First-principles data

TASK predicts that a two-dimensional (2D) nanosheet of ordered MoSSe0.5Te0.5 (remark: doubtful) has an ionization energy of 5.08 eV.

Measurements on undoped Cu2ZnGeS4 (I-4) find a band gap of 2.11 eV (10 K, optical transmission). hybrid DFT (HSE06) predicts that the Ag_Cu defect (site 1 of 2) in kesterite-type Cu2ZnGeS4 (1 in 8) has a computed widest gap near the Fermi level of 1.938 eV and a computed gap between filled and empty levels of 1.938 eV.

DFT (LDA) predicts that the V_Cu^0 defect in YCuS2 (P21/c, monoclinic) (32-atom cell, from the pure elements) (remark: doubtful: it includes the strain energy of another functional's geometry) has a formation energy of 0.78 eV.

DFT (LDA) predicts that the Sn_In^0 defect in InNiSn (F-43m, cubic) (24-atom cell) has a density of states within about 0.4 eV of the Fermi level of 0.362 states/eV per atom.

r2SCAN+D3(BJ) gives the Sb_Se defect (site 1 of 4) in TaW3S4Se4 (Cm, monoclinic) (25% Sb) a density of states within about 0.4 eV of the Fermi level of 0.229 states/eV per atom.

Experimentally, undoped InGaZnO4 (R-3m) has a band gap of 3.5 eV (single crystal). hybrid DFT (HSE06) predicts that the Sc_In defect in InGaZnO4 (R3m, rhombohedral) (1 in 4) has a computed widest gap near the Fermi level of 3.288 eV and a computed gap between filled and empty levels of 3.288 eV.

DFT (LDA) predicts that the Sn_Ge^0 defect in ordered Sn0.5Ge0.5Se2 (P-42c, tetragonal) (24-atom cell, from the pure elements) (remark: doubtful: it includes the strain energy of another functional's geometry) has a formation energy of -0.20 eV.

DFT (PBEsol) predicts that the Au_Cd defect in Cd2SnSe4 (I-42m, tetragonal) (1 in 10) has a net spin moment of the cell of 1 μB and a largest spin moment on one atom of 0.184 μB.